chalcopyrite copper gallium diselenide / GGA-PBEsol / melting temperature 1093 K; vs experiment: melting point 1040 °C (incongruent)
zinc blende aluminum arsenide in F-43m, -0.5% biaxial strain in the (001) plane / GGA-PBEsol / calculated direct band gap 1.747 eV; vs experiment: unstrained AlAs (cubic, F-43m): smallest direct gap 2.95 eV
BaPbTiSnO₆ in P4₂/mmc / GGA-PBEsol / atomic volume 13.2 Å³ per atom
Cs₃IBr₂ in P-6m2 / PBEsol+D3(BJ) / atomic volume 46.2 Å³ per atom
zircon-type scandium phosphate, -1% biaxial strain in the (001) plane / MACE-MPA-0 (machine-learned potential) / E_strained − E_unstrained 1.374 meV/atom / average in-plane stress (tensile positive) -2.060 GPa
Al2Ga2NP3 in R3m, at 6 GPa / GGA-PBEsol / atomic volume 17.1 Å³ per atom
Re₃B in Cmcm / LAK / electronic density of states near the Fermi level (within about 0.2 eV) 0.517 states/eV per atom
RhCo₃ in P-6m2, +3.6% uniaxial strain along [0001], other dimensions held / GGA-PBEsol / total magnetic moment per atom 0.00 μB/atom
Cu in Fm-3m, +3% uniaxial strain along [111], other dimensions held / PET-OMat-S (machine-learned potential) / E_strained − E_unstrained 7.445 meV/atom / uniaxial normal stress (compression negative) 6.455 GPa
HfZrTiN₃ in P3m1 / r²SCAN+rVV10 / electronic density of states near the Fermi level (within about 0.2 eV) 0.343 states/eV per atom
ordered In₀.₇₅Al₀.₂₅N in Cm, +1.5% biaxial strain in the (001) plane, other dimensions held / GFN1-xTB (tight binding) / E_strained − E_unstrained 4.093 meV/atom / average in-plane stress (tensile positive) 2.599 GPa
Sc5Al3N8 in R-3m, -4.5% uniaxial strain along [1-100] / r²SCAN / average lateral strain 1.046 %
YGaN₂ in R-3m / GGA-PBEsol / atomic volume 11.8 Å³ per atom
Na₄VFe₃O₈ in C2/m / PBE+U / formation energy per atom -1.95 eV atom⁻¹
LaYO₃ (lanthanum yttrium oxide) in P3m1 / HSE06@PBE / calculated bandgap energy 5.83 eV
2H-lead iodide / PBE0 / calculated direct band gap 3.503 eV; vs experiment: band gap 2.4 eV (approximate)
Ru₂Cu in Fm-3m, on the lattice of Al2Cu / GGA-PBEsol / electronic density of states near the Fermi level (within about 0.2 eV) 1.685 states/eV per atom / mean Fermi velocity ⟨v_F⟩ 3.234 10⁵ m/s
PtNi₃Si₄ in R3 / GGA-PBEsol / electronic density of states near the Fermi level (within about 0.2 eV) 0.399 states/eV per atom
Bi₂Se₃ (bismuth selenide) in Pnma, -1.5% biaxial strain in the (010) plane / PBE+D3(BJ) / orientationally averaged effective hole mass (harmonic average) 0.368 m_0 / E_strained − E_unstrained 2.746 meV/atom / average in-plane stress (tensile positive) -1.027 GPa; vs experiment: unstrained Bi2Se3 (R-3m): hole mass 0.12 m_e
In₂Ga₃AlP₆ in P3m1, on the lattice of In2Ga3AlAs6 / SevenNet-l3i5 (machine-learned potential) / shear modulus (VRH average) 38.78 GPa / Young's modulus (Voigt–Reuss–Hill average) 87.82 GPa / c11 93.57 GPa / c12 13.73 GPa / c13 10.77 GPa / c33 100.5 GPa
MoSn₃S₈ in R-3m, -1.2% biaxial strain in the (0001) plane / r²SCAN / atomic volume 22.8 Å³ per atom
ordered Sn₀.₅Ge₀.₁Si₀.₄ in Imm2 / WC / calculated direct band gap 0.547 eV
Fe₂CuNi in R-3m / SevenNet-0 (machine-learned potential) / compression modulus 157 GPa
Mg₂HfSiO₆ in R3 / RPBE (remark: doubtful: it includes the strain energy of another functional's geometry) / formation energy per atom -2.64 eV atom⁻¹
Sn₂CSi₅ in P-42m / r²SCAN / formation energy per atom 0.40 eV atom⁻¹
AuAg₃ in Cmmm / GGA-PBEsol (remark: doubtful: it includes the strain energy of another functional's geometry) / formation energy per atom -0.02 eV atom⁻¹
WTiO4 in Cmmm, +1% biaxial strain in the (010) plane / GGA-PBE / DOS(E_F) 0.659 states/eV per atom / E_strained − E_unstrained 4.047 meV/atom / average in-plane stress (tensile positive) 5.688 GPa
Rb₂PbCl₆ (rubidium hexachloroplumbate) in Fm-3m / PBEsol+D3(BJ) / compression modulus 19 GPa
In₂CTe in R3m / GGA-PBE / atomic volume 25.7 Å³ per atom
ordered Mo₀.₅W₀.₅S₂ in P-6m2, +1.6% biaxial strain in the (0001) plane, other dimensions held / GFN1-xTB (tight binding) (remark: doubtful: it relaxed to a cell whose proportions differ from the given one's by over 8%) / calculated bandgap energy 0.62 eV; vs experiment: unstrained Mo0.5W0.5S2 (alloy, P63/mmc): band gap 1.4 eV (photoluminescence at ambient conditions)
CoPtFe₂ in Pmmm / GGA-PBEsol / electronic density of states near the Fermi level (within about 0.2 eV) 1.083 states/eV per atom / mean Fermi velocity ⟨v_F⟩ 2.882 10⁵ m/s / spin polarisation in the vicinity of the Fermi level -53.32 % / largest local magnetic moment (spin contribution) 2.654 μ_B / intraband plasma frequency ω_p (isotropic average) 5.899 eV / directionally averaged resistivity–mean free path product 6.939 10⁻¹⁶ Ω m²
InS (indium monosulfide) in C2/m, -0.5% biaxial strain in the (001) plane / revPBE+D3(BJ) / E_strained − E_unstrained 0.352 meV/atom / average in-plane stress (tensile positive) -0.488 GPa